First-principles data

TiWS2Se2 (P3m1) / r²SCAN+D3(BJ) / V/N 19.8 Å^3/atom
PbGe3SeSTe2 (Pm) / GGA-PBE / V/N 27.3 Å^3/atom
BiTaS4 (P-6m2) / PBE+D3(BJ) / V/N 21.3 Å^3/atom
rutile HfO2 (P4_2/mnm) / SevenNet-l3i5 (machine-learned potential) / V/N 12.7 Å^3/atom; vs measured: HfO2 (P21/c): volume = 11.53 Å³/atom (diffraction)
Zr2W (Cmmm) / GGA-PBEsol / V/N 19.3 Å^3/atom
SrPbTiSnO6 (R3m), under uniaxial strain of -1.5% in the [0001] direction / GGA-PBE / V/N 13.1 Å^3/atom
Sr3Bi2O8 (R-3m) / r²SCAN / V/N 16.9 Å^3/atom
Mg3Sb2 (Pn-3m) / MACE-MPA-0 (machine-learned potential) / V/N 29.9 Å^3/atom; vs measured: Mg3Sb2 (P-3m1): volume = 26.18 Å³/atom (diffraction)